First-principles data

GeTaO4 (C2/c) | DFT (r2SCAN) | net spin moment: 0.0 μB/atom
BaCu2S2 (P-3m1, trigonal) | DD-r²SCANH with spin-orbit coupling | Eg^dir − Eg (DD-r2SCANH): 0.23 eV
GaZrO4 (P1, triclinic) | DFT (r2SCAN) | net spin moment: 0.0 μB/atom
SrMnVO5 (C2/c, monoclinic) | r²SCAN+U (remark: not an altermagnet) | spin polarisation of the current along its most favourable direction: 0.00 % | maximum altermagnetic spin splitting: 0.00 eV | average AM spin splitting: 0.000 eV
Rb3Zr2Cl9 (P6_3/mmc, hexagonal) | HSEsol | average volume per atom: 29 A^3/atom
iron platinum (Imma, orthorhombic) | DFT (r2SCAN) | magnetisation μ_0M computed with the r²SCAN functional: 1.48 T | anisotropy field μ0H_A (self-consistent r2SCAN): 16.1 T | self-consistent r2SCAN energy-product limit: 436 kJ/m³ | magnetic hardness parameter κ (self-consistent r2SCAN): 2.33
ScMoN2 (R-3, rhombohedral) | DFT (r2SCAN) | theoretical bandgap: 0.0 eV
FeGa6Al (P2_1, monoclinic) | the learned potential PET-OMATPES, at its own relaxed structure and not DFT's | volume after relaxation with a machine learning potential: 17.30 A^3/atom | ML-potential energy of formation for structures optimised with the same potential: 0.004 eV per atom | formation energy with respect to competing phases, with relaxations and energies from the same ML interatomic potential: 80 meV/atom
Ba4CuO4 (P4/nmm, tetragonal) | DFT (r2SCAN) | formation energy per atom: -2.3 eV per atom
NiTi7N8 (Fm-3m), double counting: fixed, bands: pbesol, kelvin: 600 | PBEsol+DMFT at 600 K with a fixed double counting | magnetic-ion share of the DMFT DOS at the gap edge where that share is smaller (0 if gapless or if a wide band sets the gap): 0.00 %
LaBiO4 (P2_1/c, monoclinic) | DFT (r2SCAN) | theoretical Eg (direct): 1.59 eV
CoPt3 (P-6m2) | DFT (r2SCAN) | net spin moment: 0.8 μB/atom; vs measured: Co0.25Pt0.75 (Pm-3m): saturation moment per atom = 0.61 μB
YSi5 (P3) | DFT (r2SCAN) | mass density: 3.09 g/cm^3 | decomposition energy ΔEd (compound minus competing phases): 78 meV/atom | cohesion energy: 4.82 eV per atom | density of states at the Fermi energy: 0.18 per eV per atom
Cr2SeS (P-6m2) | DFT (r2SCAN) (remark: the magnetic order is undecided) | net spin moment: 0.0 μB/atom
SrTiO2(TeO3) (P2_1/c, monoclinic) | DFT (r2SCAN) | average volume per atom: 13 A^3/atom
V6Fe12Ga5Ge (Pmmm, orthorhombic) | DFT (r2SCAN) | rigidity modulus: 96 GPa | Young's modulus (Y): 240 GPa
Ac3Fe2Ge6 (P-4m2, tetragonal), double counting: fixed, bands: r2scan, kelvin: 600 | r²SCAN+DMFT at 600 K with a fixed double counting | magnetic-ion share of the DMFT DOS at the gap edge where that share is smaller (0 if gapless or if a wide band sets the gap): 0.00 %
Mn3PdF8 (Cmmm, orthorhombic) | r²SCAN+U | formation energy per atom: -2.6 eV per atom
Cr6Ga3CN2 (P6_3/mcm, hexagonal) | DFT (r2SCAN) | energy by which FM order is favored over the best competing order: -149 meV per magnetic atom
FrK2As (Fm-3m, cubic) | hybrid DFT (HSE06) | theoretical bandgap: 1.1 eV
Ta2FeAl3 (P6_3/mmc, hexagonal) | DFT (r2SCAN) | mass density: 9.32 g/cm^3 | decomposition energy ΔEd (compound minus competing phases): -40 meV/atom | cohesion energy: 5.58 eV per atom | density of states at the Fermi energy: 0.36 per eV per atom
In5Ge3 (P3m1) | DFT (r2SCAN) | average volume per atom: 26 A^3/atom
GaHfN2 (C2/m) | DFT (r2SCAN) | formation energy per atom: -1.2 eV per atom
Mn2RhPt (I4/mmm) | DFT (r2SCAN) | formation energy per atom: -0.6 eV per atom
ordered Sc0.6In0.4N (R-3m, rhombohedral) | DFT (r2SCAN) | theoretical Eg (direct): 1.62 eV
InNbRuS5 (P1, triclinic) | r²SCAN+rVV10 | average volume per atom: 19 A^3/atom
Sr3PbSe4 (Pm-3m, cubic) | r²SCAN+rVV10 | bulk modulus K: 48 GPa
Sc2Si2N4Se (R-3m) | r²SCAN+rVV10 | formation energy per atom: -1.3 eV per atom
RbBaHgSb (F-43m) | DFT (r2SCAN) | net spin moment: 0.0 μB/atom
LuIrO4 (Cmmm, orthorhombic) | DFT (r2SCAN) | formation energy per atom: -2.1 eV per atom
CrMoO3 (R-3, rhombohedral) | r²SCAN+U | formation energy per atom: -2.1 eV per atom
L21 Fe2TiAl, (1 1 0) face | DFT (r2SCAN) | vacuum work function: 4.5 eV